RuP4 [C2/c] was studied in r2SCAN, where its average volume per atom equals 15.8 Å3/atom. When RuP4 (P-1) is measured, the volume is 15.44 Å³/atom (diffraction).
SmPb2Sn [P4/mmm] was studied in LDA, where its average volume per atom equals 26.4 Å3/atom.
Within PBE, HfOS [P213] is found to have an elastic shear modulus of 58 GPa and a Young modulus of 152 GPa.
FrCuNpTe3 [Cmmm] was studied in r2SCAN+rVV10, where its elastic shear modulus equals 17 GPa and its Young modulus equals 41 GPa.